Relaxed structures from a DFT study of vanadium (V, which isn't a vacancy) on Ta's site in LiTaO3 (R3c)

They can include metastable forms and reference structures, such as a clean host or a free molecule. Learned potentials proposed many of the starting structures, and made any amorphous part.

A periodic cell (Li16O48Ta15V), relaxed in r2SCAN with forces of up to 0.13 eV/Å left:
80
Lattice="5.1374 -8.8982 0 -5.1374 -8.8982 0 -5.1374 -2.9661 -9.201" pbc="T T T"
Li -5.14 -11.855 -9.164
Li -7.693 -7.414 -9.166
Li -2.568 -7.424 -9.166
Li 0.002 -11.86 -9.02
Ta -5.137 -14.83 -8.483
Ta -7.758 -10.398 -8.458
Ta -2.53 -10.425 -8.458
Ta -5.121 -5.877 -8.456
O -4.207 -19.537 -7.488
O -4.139 -16.155 -7.518
O -6.782 -15.028 -7.521
O -1.647 -15.033 -7.524
O -4.481 -13.302 -7.523
O -6.703 -11.709 -7.522
O -1.521 -11.672 -7.483
O -4.207 -10.589 -7.521
O -7.06 -8.854 -7.524
O -1.918 -8.848 -7.529
O -4.136 -7.249 -7.519
O -4.541 -4.379 -7.485
Li -2.509 -13.31 -6.872
Li 0.007 -8.962 -6.871
Li -5.134 -8.899 -6.885
Li -2.627 -4.423 -6.875
Ta -2.557 -16.319 -6.204
Ta -5.14 -11.858 -6.202
Ta -2.574 -7.428 -6.205
V 0.001 -11.864 -6.066
O -0.951 -13.093 -5.257
O -0.586 -10.421 -5.26
O -3.593 -3.176 -5.257
O -3.571 -17.636 -5.229
O -3.178 -14.767 -5.232
O -6.16 -13.171 -5.228
O -3.491 -12.07 -5.223
O -5.78 -10.332 -5.228
O -3.568 -8.741 -5.226
O -0.923 -7.651 -5.229
O -6.058 -7.618 -5.221
O -3.206 -5.882 -5.232
Li -2.566 -10.391 -4.573
Li 2.558 -10.377 -4.581
Li -5.125 -5.922 -4.583
Li 0.004 -5.932 -4.576
Ta -2.605 -13.344 -3.878
Ta -5.137 -8.898 -3.882
Ta 0.023 -8.869 -3.879
Ta -2.553 -4.486 -3.88
O -1.55 -14.655 -2.95
O -1.639 -9.124 -2.954
O -1.942 -2.912 -2.957
O -1.645 -17.995 -2.922
O 0.924 -13.553 -2.934
O -4.218 -13.548 -2.922
O -1.916 -11.816 -2.936
O -4.136 -10.228 -2.924
O 1.004 -10.223 -2.934
O -4.479 -7.369 -2.925
O 0.652 -7.366 -2.925
O -1.565 -5.777 -2.921
Li 0.003 -11.865 -2.278
Li -2.557 -7.429 -2.248
Li 2.578 -7.401 -2.247
Li -0.017 -2.964 -2.25
Ta 0.001 -14.833 -1.589
Ta -2.567 -10.385 -1.591
Ta 2.569 -10.385 -1.59
Ta 0.002 -5.932 -1.52
O -1.002 -16.153 -0.63
O -0.641 -13.3 -0.629
O -3.565 -11.699 -0.612
O 1.57 -11.706 -0.628
O -0.922 -10.585 -0.624
O 1.929 -8.858 -0.615
O -3.203 -8.849 -0.634
O -1 -7.263 -0.619
O -3.497 -6.137 -0.608
O 1.656 -6.135 -0.618
O -0.649 -4.397 -0.619
O -0.922 -1.692 -0.629

A periodic cell (Li16O48Ta15V, charge +2), relaxed in r2SCAN with forces of up to 0.29 eV/Å left:
80
Lattice="5.1374 -8.8982 0 -5.1374 -8.8982 0 -5.1374 -2.9661 -9.201" pbc="T T T"
Li -2.679 -16.326 -9.139
Li -5.086 -11.914 -9.131
Li -2.539 -7.41 -9.123
Ta -5.235 -6.093 -8.575
Ta -5.152 -14.819 -8.472
Ta -7.668 -10.394 -8.492
Ta -2.532 -10.388 -8.452
O -1.706 -15.077 -7.556
O -4.207 -19.497 -7.479
O -4.152 -16.135 -7.495
O -6.794 -15.022 -7.509
O -4.481 -13.286 -7.527
O -6.704 -11.707 -7.479
O -1.474 -11.596 -7.515
O -4.201 -10.59 -7.505
O -7.087 -8.869 -7.504
O -1.924 -8.801 -7.543
O -4.168 -7.263 -7.498
O -4.69 -4.509 -7.216
Li -5.163 -17.705 -6.896
Li -2.463 -13.278 -6.936
Li -5.14 -8.924 -6.811
Li -2.513 -4.477 -6.767
Ta -2.569 -16.31 -6.174
Ta -5.103 -11.86 -6.19
V 0.197 -11.599 -6.183
Ta -2.589 -7.427 -6.19
O -0.407 -13.382 -6.002
O -3.53 -3.056 -5.251
O -3.601 -17.623 -5.211
O -3.139 -14.735 -5.193
O -6.138 -13.162 -5.206
O -3.399 -12.115 -5.239
O -0.622 -10.458 -5.194
O -5.738 -10.341 -5.211
O -3.568 -8.735 -5.208
O -0.931 -7.684 -5.22
O -6.064 -7.638 -5.225
O -3.157 -5.85 -5.231
Li -0.072 -5.97 -4.692
Li -2.586 -10.398 -4.553
Li -5.059 -5.99 -4.59
Li -2.517 -19.218 -4.516
Ta -5.137 -8.897 -3.87
Ta 0.013 -8.867 -3.853
Ta -2.764 -13.34 -3.777
Ta -2.541 -4.471 -3.847
O -1.548 -14.592 -3.001
O 0.917 -13.524 -2.953
O -1.643 -18.011 -2.914
O -1.945 -11.832 -2.927
O -4.126 -10.217 -2.905
O 1 -10.201 -2.907
O -1.639 -9.115 -2.91
O -4.502 -7.34 -2.946
O 0.661 -7.333 -2.915
O -1.582 -5.788 -2.899
O -1.935 -2.905 -2.927
O -4.326 -13.477 -2.829
Li -2.497 -16.313 -2.252
Li -0.012 -11.85 -2.257
Li -2.628 -7.432 -2.315
Li -0.074 -2.849 -2.292
Ta -0.001 -14.799 -1.603
Ta -2.572 -10.373 -1.562
Ta 2.544 -10.381 -1.565
Ta -0.01 -6.017 -1.538
O -1.048 -16.111 -0.683
O -0.637 -13.281 -0.627
O 1.55 -11.701 -0.618
O -0.932 -10.581 -0.613
O -3.244 -8.866 -0.584
O 1.94 -8.837 -0.603
O -0.995 -7.328 -0.59
O -3.512 -6.168 -0.606
O 1.617 -6.092 -0.615
O -0.738 -4.471 -0.586
O -0.926 -1.707 -0.596
O -3.605 -11.659 -0.525
Li 5.06 -8.848 -0.012

A periodic cell (Li16O48Ta15V, charge +4), relaxed in r2SCAN with forces of up to 0.28 eV/Å left:
80
Lattice="5.1374 -8.8982 0 -5.1374 -8.8982 0 -5.1374 -2.9661 -9.201" pbc="T T T"
Li -2.667 -16.346 -9.122
Li -5.089 -11.911 -9.095
Li -2.553 -7.371 -9.085
Ta -5.197 -6.074 -8.569
Ta -5.153 -14.821 -8.511
Ta -7.659 -10.372 -8.502
Ta -2.591 -10.345 -8.517
O -6.744 -15.097 -7.456
O -4.582 -13.298 -7.454
O -4.205 -10.627 -7.49
O -1.897 -8.902 -7.483
O -7.085 -8.815 -7.502
O -4.127 -7.284 -7.499
O -4.278 -19.271 -7.417
O -4.086 -16.028 -7.437
O -1.572 -14.944 -7.421
O -6.78 -11.655 -7.415
O -1.559 -11.73 -7.409
O -4.364 -4.459 -7.404
Li -2.673 -13.366 -6.953
Li -5.146 -17.509 -6.853
Li -7.547 -13.397 -6.896
Li -5.143 -8.916 -6.862
V -0.151 -11.332 -6.454
Ta -2.5 -16.297 -6.153
Ta -2.608 -7.478 -6.173
O 0.2 -13.265 -6.062
Ta -5.146 -11.823 -6.149
Li -5.128 -14.82 -5.499
O 1.121 -12.341 -5.395
O -3.563 -17.557 -5.162
O -3.097 -14.677 -5.199
O -6.223 -13.163 -5.209
O -3.49 -12.101 -5.16
O -5.807 -10.319 -5.183
O -0.706 -10.343 -5.223
O -3.56 -8.8 -5.18
O -0.902 -7.657 -5.22
O -6.015 -7.609 -5.177
O -3.159 -5.959 -5.139
Li -2.601 -10.416 -4.479
Li -2.506 -19.103 -4.407
Li -5.036 -6.073 -4.406
Ta -5.12 -8.912 -3.872
Ta 0.019 -8.775 -3.823
Ta -2.498 -4.617 -3.793
Ta -2.823 -13.357 -3.719
O 0.999 -10.198 -2.953
O -2.031 -2.936 -3.002
O -1.617 -18.042 -2.865
O -1.583 -14.594 -2.942
O 0.905 -13.602 -2.94
O -1.95 -11.82 -2.934
O -1.62 -9.094 -2.884
O -4.539 -7.386 -2.859
O -4.135 -10.195 -2.833
O 0.717 -7.346 -2.806
O -1.607 -5.865 -2.767
O -4.356 -13.455 -2.729
Li -0.003 -11.872 -2.409
Li -2.46 -16.328 -2.327
Li -2.659 -7.492 -2.268
Li -0.127 -2.833 -2.329
Ta -0.019 -14.79 -1.556
Ta -2.539 -10.384 -1.555
Ta 2.506 -10.416 -1.58
Ta -0.005 -6.01 -1.518
Li -5.168 -8.93 -0.802
O -0.938 -1.786 -0.658
O -1.052 -16.155 -0.641
O -0.684 -13.296 -0.58
O 1.545 -11.75 -0.617
O -0.905 -10.556 -0.585
O 1.943 -8.899 -0.55
O -3.208 -8.836 -0.578
O -3.53 -6.147 -0.567
O -3.561 -11.644 -0.497
O -0.972 -7.306 -0.506
O 1.629 -6.107 -0.526
O -0.73 -4.497 -0.511

A periodic cell (Li16O48Ta15V, charge -2, atomic moments summing to 1.9 μB), relaxed in r2SCAN with forces of up to 0.42 eV/Å left:
80
Lattice="5.1374 -8.8982 0 -5.1374 -8.8982 0 -5.1374 -2.9661 -9.201" pbc="T T T"
Li -5.145 -11.827 -9.192
Li -7.662 -7.418 -9.182
Li -2.586 -7.443 -9.188
Li 0.006 -11.869 -9.015
Ta -5.137 -14.832 -8.476
Ta -7.727 -10.386 -8.476
Ta -2.553 -10.397 -8.468
Ta -5.124 -5.923 -8.478
O -4.186 -19.508 -7.516
O -4.154 -16.164 -7.511
O -1.662 -15.053 -7.532
O -6.784 -15.015 -7.515
O -4.469 -13.307 -7.517
O -6.686 -11.705 -7.529
O -1.555 -11.66 -7.509
O -4.217 -10.584 -7.52
O -7.057 -8.848 -7.517
O -1.914 -8.833 -7.536
O -4.128 -7.279 -7.521
O -4.51 -4.458 -7.517
Li -2.454 -13.311 -6.853
Li -5.139 -8.9 -6.897
Li -0.013 -9.005 -6.831
Li -2.645 -4.389 -6.834
Ta -2.569 -16.31 -6.192
Ta -5.135 -11.873 -6.188
V 0.024 -11.878 -6.213
Ta -2.567 -7.42 -6.188
O -3.546 -17.625 -5.205
O -3.224 -14.787 -5.223
O -6.125 -13.191 -5.224
O -1.049 -13.167 -5.198
O -3.509 -12.048 -5.203
O -5.785 -10.329 -5.226
O -0.618 -10.291 -5.163
O -3.565 -8.747 -5.218
O -6.054 -7.611 -5.218
O -0.927 -7.602 -5.218
O -3.217 -5.909 -5.215
O -3.465 -3.206 -5.208
Li 0 -14.774 -4.632
Li -2.521 -10.4 -4.602
Li 2.529 -10.399 -4.614
Li 0.002 -5.931 -4.507
Ta -2.502 -13.341 -3.932
Ta -0.037 -8.971 -3.937
Ta -5.138 -8.898 -3.886
Ta -2.611 -4.392 -3.929
O -1.637 -17.984 -2.908
O -1.558 -14.683 -2.911
O -4.201 -13.557 -2.935
O 0.915 -13.551 -2.909
O -1.933 -11.815 -2.891
O -4.151 -10.222 -2.908
O 1.016 -10.215 -2.888
O -1.67 -9.097 -2.895
O -4.478 -7.375 -2.915
O 0.633 -7.375 -2.935
O -1.571 -5.748 -2.945
O -1.906 -2.904 -2.913
Li -0.002 -11.858 -2.295
Li -2.53 -7.378 -2.265
Li 2.521 -7.402 -2.265
Li 0.015 -3.007 -2.268
Ta -0.001 -14.841 -1.588
Ta -2.567 -10.375 -1.588
Ta 2.575 -10.387 -1.585
Ta 0.006 -5.94 -1.637
O -0.987 -16.157 -0.612
O -0.641 -13.299 -0.621
O -3.564 -11.709 -0.615
O 1.572 -11.707 -0.612
O -0.922 -10.581 -0.609
O -3.227 -8.856 -0.611
O 1.932 -8.853 -0.612
O -1.017 -7.251 -0.638
O -3.494 -6.128 -0.613
O 1.648 -6.15 -0.635
O -0.639 -4.41 -0.644
O -0.92 -1.684 -0.611

A periodic cell (Li16O48Ta15V, charge -4), relaxed in r2SCAN with forces of up to 0.20 eV/Å left:
80
Lattice="5.1374 -8.8982 0 -5.1374 -8.8982 0 -5.1374 -2.9661 -9.201" pbc="T T T"
Li -5.139 -11.822 -9.178
Li -7.664 -7.404 -9.171
Li -2.587 -7.434 -9.173
Li 0.009 -11.859 -8.978
Ta -5.129 -14.849 -8.501
Ta -7.73 -10.398 -8.486
Ta -2.546 -10.404 -8.492
Ta -5.116 -5.914 -8.492
O -4.188 -19.515 -7.498
O -4.158 -16.182 -7.502
O -6.798 -15.004 -7.499
O -1.679 -15.04 -7.519
O -4.489 -13.329 -7.469
O -6.697 -11.721 -7.515
O -1.548 -11.672 -7.497
O -4.23 -10.584 -7.507
O -7.062 -8.865 -7.479
O -1.934 -8.859 -7.482
O -4.133 -7.283 -7.514
O -4.583 -4.448 -7.442
Li -5.127 -8.899 -6.899
Li -2.456 -13.304 -6.832
Li -0.009 -9.023 -6.816
Li -2.678 -4.377 -6.833
Ta -2.554 -16.304 -6.21
Ta -5.119 -11.869 -6.209
V 0.012 -11.866 -6.227
Ta -2.549 -7.402 -6.208
O -3.541 -17.615 -5.181
O -3.232 -14.789 -5.206
O -6.119 -13.182 -5.181
O -1.029 -13.114 -5.156
O -3.498 -12.039 -5.193
O -5.807 -10.338 -5.2
O -0.591 -10.331 -5.177
O -3.563 -8.733 -5.184
O -6.048 -7.597 -5.209
O -0.913 -7.599 -5.214
O -3.237 -5.915 -5.188
O -3.478 -3.218 -5.226
Li 0 -14.756 -4.614
Li -2.503 -10.39 -4.606
Li 2.523 -10.402 -4.615
Li 0.002 -5.918 -4.498
Ta -0.021 -8.959 -3.955
Ta -2.601 -4.399 -3.953
Ta -2.504 -13.356 -3.942
Ta -5.128 -8.915 -3.908
O -1.649 -17.973 -2.894
O -1.559 -14.696 -2.907
O -4.221 -13.545 -2.913
O 0.907 -13.542 -2.892
O -4.156 -10.234 -2.898
O 1.008 -10.231 -2.894
O -1.676 -9.099 -2.908
O -4.497 -7.396 -2.869
O 0.629 -7.392 -2.89
O -1.572 -5.777 -2.935
O -1.93 -2.923 -2.873
O -1.951 -11.836 -2.849
Li 0.001 -11.861 -2.293
Li -2.528 -7.39 -2.249
Li 2.528 -7.399 -2.245
Li 0.006 -3.004 -2.24
Ta 0.02 -14.834 -1.611
Ta -2.549 -10.369 -1.61
Ta 2.59 -10.378 -1.611
Ta 0.004 -5.928 -1.643
O -0.989 -16.137 -0.574
O -0.66 -13.306 -0.595
O -3.556 -11.681 -0.563
O 1.575 -11.69 -0.574
O -0.91 -10.573 -0.603
O -3.233 -8.857 -0.596
O 1.917 -8.858 -0.588
O -1.007 -7.25 -0.611
O -3.482 -6.119 -0.602
O 1.652 -6.139 -0.626
O -0.652 -4.415 -0.609
O -0.908 -1.678 -0.609

A periodic cell (Li16O48Ta15V, charge -4, atomic moments summing to 3.5 μB), relaxed in r2SCAN with forces of up to 0.20 eV/Å left:
80
Lattice="5.1374 -8.8982 0 -5.1374 -8.8982 0 -5.1374 -2.9661 -9.201" pbc="T T T"
Li -5.141 -11.823 -9.188
Li -7.663 -7.4 -9.2
Li -2.579 -7.448 -9.187
Li -0.003 -11.847 -8.998
Ta -5.124 -14.854 -8.514
Ta -7.717 -10.377 -8.493
Ta -2.557 -10.414 -8.512
Ta -5.119 -5.92 -8.498
O -4.17 -19.466 -7.541
O -4.15 -16.18 -7.51
O -6.794 -15.007 -7.51
O -1.664 -15.045 -7.526
O -4.494 -13.325 -7.484
O -6.698 -11.711 -7.522
O -1.609 -11.692 -7.545
O -4.243 -10.575 -7.517
O -1.942 -8.853 -7.497
O -7.039 -8.842 -7.508
O -4.136 -7.279 -7.518
O -4.509 -4.46 -7.523
Li -5.12 -8.899 -6.907
Li -2.462 -13.314 -6.848
Li -0.028 -9.015 -6.841
Li -2.652 -4.37 -6.824
V 0 -11.866 -6.268
Ta -2.568 -16.312 -6.198
Ta -5.111 -11.871 -6.219
Ta -2.543 -7.395 -6.221
O -3.54 -17.632 -5.201
O -3.244 -14.803 -5.218
O -6.1 -13.186 -5.191
O -1.063 -13.212 -5.167
O -3.497 -12.043 -5.196
O -5.8 -10.334 -5.212
O -0.627 -10.274 -5.167
O -3.559 -8.726 -5.194
O -6.055 -7.601 -5.214
O -0.91 -7.589 -5.217
O -3.231 -5.907 -5.201
O -3.425 -3.203 -5.176
Li 0.014 -14.77 -4.611
Li -2.518 -10.389 -4.627
Li 2.536 -10.404 -4.618
Li -0.004 -5.914 -4.503
Ta -2.589 -4.393 -3.965
Ta -2.493 -13.356 -3.942
Ta -0.037 -8.955 -3.943
Ta -5.123 -8.92 -3.92
O -1.648 -17.979 -2.907
O -1.573 -14.698 -2.889
O -4.223 -13.552 -2.93
O 0.911 -13.553 -2.898
O -1.925 -11.817 -2.885
O -4.152 -10.238 -2.905
O 1.006 -10.222 -2.897
O -1.675 -9.094 -2.893
O -4.502 -7.4 -2.878
O 0.653 -7.374 -2.918
O -1.559 -5.791 -2.933
O -1.917 -2.925 -2.861
Li 0.017 -11.868 -2.315
Li -2.534 -7.379 -2.267
Li 0.004 -3.013 -2.27
Li 2.533 -7.401 -2.249
Ta 0.001 -5.932 -1.659
Ta 0.021 -14.835 -1.62
Ta -2.564 -10.376 -1.6
Ta 2.595 -10.368 -1.623
O -0.986 -16.141 -0.585
O -0.655 -13.303 -0.603
O -3.556 -11.712 -0.61
O 1.575 -11.684 -0.584
O -0.923 -10.574 -0.608
O -3.225 -8.862 -0.607
O 1.9 -8.851 -0.616
O -1 -7.26 -0.637
O -3.473 -6.12 -0.618
O 1.644 -6.129 -0.639
O -0.649 -4.41 -0.633
O -0.91 -1.676 -0.609

A periodic cell (Li16O48Ta15V, charge -1, atomic moments summing to 0.9 μB), relaxed in r2SCAN with forces of up to 0.16 eV/Å left:
80
Lattice="5.1374 -8.8982 0 -5.1374 -8.8982 0 -5.1374 -2.9661 -9.201" pbc="T T T"
Li -5.143 -11.84 -9.181
Li -7.668 -7.416 -9.176
Li -2.573 -7.426 -9.178
Li 0.015 -11.871 -9.003
Ta -5.133 -14.832 -8.481
Ta -7.733 -10.381 -8.475
Ta -2.532 -10.413 -8.453
Ta -5.132 -5.912 -8.471
O -4.193 -19.508 -7.499
O -4.149 -16.162 -7.513
O -6.785 -15.024 -7.522
O -1.662 -15.049 -7.536
O -4.477 -13.306 -7.516
O -6.695 -11.701 -7.529
O -1.515 -11.665 -7.488
O -4.204 -10.591 -7.517
O -7.057 -8.845 -7.523
O -1.919 -8.839 -7.525
O -4.132 -7.262 -7.522
O -4.542 -4.415 -7.495
Li -5.137 -8.898 -6.89
Li -2.634 -4.411 -6.873
Li -2.469 -13.312 -6.838
Li -0.005 -8.982 -6.838
Ta -2.567 -16.313 -6.191
Ta -5.142 -11.868 -6.193
V 0.058 -11.857 -6.154
Ta -2.566 -7.418 -6.193
O -3.574 -3.179 -5.254
O -3.555 -17.63 -5.212
O -3.206 -14.779 -5.229
O -6.166 -13.175 -5.229
O -1.028 -13.125 -5.209
O -3.517 -12.06 -5.204
O -5.783 -10.325 -5.231
O -0.618 -10.332 -5.214
O -3.566 -8.738 -5.22
O -6.055 -7.612 -5.22
O -0.929 -7.61 -5.217
O -3.219 -5.879 -5.233
Li -0.009 -14.777 -4.625
Li -2.53 -10.405 -4.603
Li 2.55 -10.382 -4.591
Li 0.023 -5.935 -4.526
Ta -2.516 -13.334 -3.922
Ta -0.026 -8.951 -3.925
Ta -5.135 -8.897 -3.884
Ta -2.576 -4.471 -3.886
O -1.94 -2.91 -2.955
O -1.644 -17.993 -2.919
O -1.553 -14.677 -2.925
O -4.204 -13.571 -2.936
O 0.916 -13.548 -2.925
O -1.935 -11.814 -2.894
O -4.147 -10.221 -2.911
O 1.007 -10.219 -2.911
O -1.662 -9.108 -2.917
O -4.477 -7.371 -2.92
O 0.622 -7.381 -2.936
O -1.582 -5.763 -2.926
Li -0.005 -11.862 -2.285
Li 2.54 -7.41 -2.276
Li 0.008 -3.003 -2.269
Li -2.543 -7.416 -2.241
Ta -0.004 -14.844 -1.589
Ta -2.57 -10.377 -1.584
Ta 2.574 -10.384 -1.588
Ta 0.038 -5.944 -1.591
O -0.988 -16.157 -0.61
O -0.639 -13.301 -0.626
O -3.567 -11.697 -0.602
O 1.572 -11.706 -0.621
O -0.922 -10.582 -0.614
O 1.939 -8.856 -0.609
O -3.217 -8.847 -0.617
O -1.004 -7.248 -0.629
O -3.492 -6.131 -0.617
O 1.666 -6.149 -0.624
O -0.631 -4.406 -0.644
O -0.921 -1.693 -0.624

A periodic cell (Li16O48Ta15V, charge +1, atomic moments summing to 0.9 μB), relaxed in r2SCAN with forces of up to 0.18 eV/Å left:
80
Lattice="5.1374 -8.8982 0 -5.1374 -8.8982 0 -5.1374 -2.9661 -9.201" pbc="T T T"
Li -2.566 -16.302 -9.168
Li -5.129 -11.868 -9.181
Li -2.568 -7.408 -9.163
Li 0.015 -11.875 -9.03
Ta -5.141 -14.83 -8.482
Ta -7.726 -10.38 -8.485
Ta -2.526 -10.392 -8.48
Ta -5.136 -5.892 -8.459
O -4.18 -19.545 -7.475
O -4.139 -16.149 -7.514
O -6.783 -15.025 -7.516
O -1.656 -15.034 -7.521
O -4.488 -13.295 -7.519
O -6.685 -11.694 -7.525
O -1.498 -11.655 -7.488
O -4.18 -10.598 -7.504
O -7.059 -8.851 -7.522
O -1.915 -8.838 -7.53
O -4.131 -7.239 -7.513
O -4.553 -4.373 -7.49
Li -2.52 -13.315 -6.883
Li 0.012 -8.952 -6.867
Li -5.13 -8.897 -6.866
Li -2.631 -4.428 -6.878
Ta -2.558 -16.314 -6.202
Ta -5.137 -11.867 -6.182
Ta -2.572 -7.421 -6.2
V -0.003 -11.871 -6.065
O -0.952 -13.091 -5.251
O -0.587 -10.425 -5.265
O -3.602 -3.171 -5.259
O -3.577 -17.629 -5.227
O -3.177 -14.758 -5.228
O -6.172 -13.172 -5.223
O -3.49 -12.072 -5.216
O -5.778 -10.329 -5.231
O -3.573 -8.737 -5.228
O -0.925 -7.651 -5.22
O -6.06 -7.618 -5.217
O -3.203 -5.872 -5.228
Li -2.561 -10.386 -4.583
Li 2.563 -10.368 -4.575
Li -5.123 -5.926 -4.586
Li 0.002 -5.934 -4.594
Ta -2.61 -13.344 -3.87
Ta -5.135 -8.893 -3.882
Ta 0.027 -8.866 -3.876
Ta -2.564 -4.484 -3.868
O -1.635 -9.128 -2.953
O -1.946 -2.911 -2.959
O -1.641 -18 -2.919
O -1.56 -14.654 -2.942
O -4.227 -13.545 -2.917
O 0.912 -13.548 -2.932
O -1.92 -11.817 -2.932
O -4.131 -10.219 -2.921
O 1.012 -10.214 -2.932
O -4.484 -7.359 -2.927
O 0.649 -7.36 -2.919
O -1.577 -5.773 -2.906
Li 0 -11.855 -2.285
Li -2.567 -7.445 -2.271
Li 2.58 -7.411 -2.26
Li -0.021 -2.949 -2.273
Ta -0.008 -14.824 -1.599
Ta -2.564 -10.389 -1.591
Ta 2.57 -10.385 -1.585
Ta -0.001 -5.923 -1.538
O -1.004 -16.151 -0.63
O -0.643 -13.298 -0.626
O -3.57 -11.69 -0.604
O 1.564 -11.704 -0.625
O -0.921 -10.586 -0.622
O -3.191 -8.837 -0.634
O 1.939 -8.849 -0.611
O -0.997 -7.258 -0.619
O -3.51 -6.136 -0.595
O 1.649 -6.13 -0.61
O -0.65 -4.398 -0.62
O -0.923 -1.692 -0.624

A periodic cell (Li16O48Ta15V, charge +3, atomic moments summing to 0.8 μB), relaxed in r2SCAN with forces of up to 0.52 eV/Å left:
80
Lattice="5.1374 -8.8982 0 -5.1374 -8.8982 0 -5.1374 -2.9661 -9.201" pbc="T T T"
Li -2.689 -16.345 -9.13
Li -5.082 -11.894 -9.104
Li -2.562 -7.443 -9.11
Ta -5.246 -6.158 -8.647
Ta -5.169 -14.815 -8.498
Ta -7.665 -10.39 -8.506
Ta -2.495 -10.419 -8.416
O -1.676 -15.057 -7.55
O -4.531 -13.302 -7.467
O -6.728 -11.677 -7.454
O -4.184 -10.611 -7.479
O -7.082 -8.847 -7.507
O -1.927 -8.822 -7.509
O -4.152 -7.251 -7.501
O -4.213 -19.365 -7.421
O -4.157 -16.073 -7.429
O -6.763 -15.021 -7.444
O -1.471 -11.637 -7.37
O -4.667 -4.497 -7.234
Li -2.587 -13.345 -6.995
Li -5.168 -17.631 -6.884
Li -5.132 -8.921 -6.844
Li -2.463 -4.443 -6.747
Ta -2.526 -16.314 -6.177
Ta -5.118 -11.825 -6.167
V 0.163 -11.461 -6.216
Ta -2.613 -7.435 -6.178
O -0.28 -13.413 -6.105
Li -5.131 -14.832 -5.492
O -3.612 -3.074 -5.272
O -3.579 -17.582 -5.179
O -3.09 -14.688 -5.224
O -6.166 -13.157 -5.203
O -3.454 -12.098 -5.176
O -0.627 -10.381 -5.17
O -5.781 -10.323 -5.186
O -3.569 -8.748 -5.185
O -0.93 -7.655 -5.208
O -6.038 -7.619 -5.2
O -3.192 -5.862 -5.206
Li -2.58 -10.402 -4.531
Li 2.565 -10.353 -4.515
Li -5.052 -6.054 -4.473
Ta -5.148 -8.902 -3.865
Ta 0.014 -8.811 -3.846
Ta -2.521 -4.523 -3.83
Ta -2.811 -13.359 -3.744
O -1.571 -14.594 -2.965
O 0.902 -13.548 -2.945
O -1.954 -11.829 -2.927
O -4.133 -10.194 -2.862
O 1.003 -10.183 -2.903
O -1.625 -9.105 -2.888
O -4.527 -7.358 -2.893
O 0.724 -7.357 -2.854
O -1.966 -2.917 -2.936
O -1.62 -18.01 -2.848
O -1.617 -5.812 -2.828
O -4.335 -13.464 -2.747
Li -0.015 -11.848 -2.379
Li -5.234 -11.734 -2.354
Li -2.637 -7.447 -2.315
Li -2.477 -16.311 -2.229
Ta -0.011 -14.778 -1.584
Ta -2.558 -10.391 -1.562
Ta 2.513 -10.401 -1.573
Ta 0.021 -6.064 -1.559
O -1.049 -16.117 -0.644
O -0.674 -13.285 -0.591
O 1.546 -11.726 -0.602
O -0.919 -10.56 -0.596
Li -5.186 -8.902 -0.598
O -3.235 -8.87 -0.562
O -0.997 -7.331 -0.567
O -3.532 -6.156 -0.579
O -0.773 -4.525 -0.578
O -0.922 -1.755 -0.614
O -3.586 -11.666 -0.512
O 1.972 -8.886 -0.529
O 1.602 -6.138 -0.545

A periodic cell (Li16O48Ta15V, charge +2), relaxed in r2SCAN with forces of up to 0.39 eV/Å left:
80
Lattice="5.1374 -8.8982 0 -5.1374 -8.8982 0 -5.1374 -2.9661 -9.201" pbc="T T T"
Li -7.676 -16.13 -9.151
Li -2.649 -16.351 -9.121
Li -5.151 -11.885 -9.118
Ta -2.658 -10.186 -8.7
Ta -5.262 -6.04 -8.605
Ta -5.111 -14.836 -8.477
Ta -7.766 -10.408 -8.392
O -5.017 -4.135 -7.63
O -4.135 -16.165 -7.503
O -6.775 -15.053 -7.526
O -1.692 -15.062 -7.535
O -4.471 -13.321 -7.501
O -1.128 -12.211 -7.506
O -6.653 -11.703 -7.506
O -4.096 -10.646 -7.521
O -7.044 -8.853 -7.499
O -1.911 -8.894 -7.504
O -4.146 -7.163 -7.525
O -4.181 -19.506 -7.394
Li 0.013 -8.942 -6.894
Li -2.59 -13.442 -6.824
Li -7.505 -13.344 -6.769
Li -5.134 -8.902 -6.817
Ta -2.553 -16.343 -6.179
Ta -5.082 -11.862 -6.182
Ta -2.566 -7.417 -6.189
V 0.011 -11.836 -5.935
O -3.201 -5.858 -5.257
O -3.52 -3.187 -5.272
O -3.586 -17.628 -5.194
O -3.133 -14.752 -5.217
O -6.135 -13.178 -5.225
O -3.429 -12.084 -5.224
O -0.645 -10.404 -5.224
O -5.735 -10.33 -5.241
O -3.576 -8.729 -5.241
O -6.051 -7.617 -5.211
O -0.925 -7.637 -5.206
O -0.848 -13.066 -5.081
Li -5.101 -14.812 -4.73
Li -7.668 -10.356 -4.603
Li -2.608 -10.378 -4.528
Li -5.114 -5.956 -4.548
Ta -5.124 -8.893 -3.88
Ta 0.004 -8.867 -3.866
Ta -2.579 -4.459 -3.896
Ta -2.601 -13.342 -3.822
O -1.652 -18.025 -2.956
O -1.954 -2.913 -2.981
O -1.567 -14.665 -2.903
O 0.935 -13.564 -2.912
O -4.238 -13.525 -2.899
O -1.942 -11.812 -2.868
O -4.11 -10.203 -2.918
O 0.977 -10.221 -2.922
O -1.641 -9.096 -2.919
O -4.498 -7.36 -2.913
O 0.678 -7.358 -2.892
O -1.594 -5.807 -2.919
Li -2.5 -16.338 -2.495
Li -5.173 -11.783 -2.383
Li -0.022 -11.865 -2.248
Li -2.634 -7.464 -2.21
Ta 0.025 -14.813 -1.574
Ta -2.547 -10.358 -1.557
Ta 2.535 -10.389 -1.61
Ta -0.111 -5.978 -1.647
O -0.932 -1.741 -0.725
O -0.993 -16.165 -0.602
O -0.645 -13.295 -0.62
O 1.562 -11.715 -0.63
O -0.915 -10.58 -0.598
O -3.191 -8.813 -0.611
O 1.97 -8.84 -0.602
O -0.969 -7.25 -0.597
O -3.503 -6.156 -0.578
O 1.622 -6.007 -0.596
O -0.719 -4.425 -0.628
O -3.595 -11.604 -0.516
Li -5.125 -8.9 -0.088
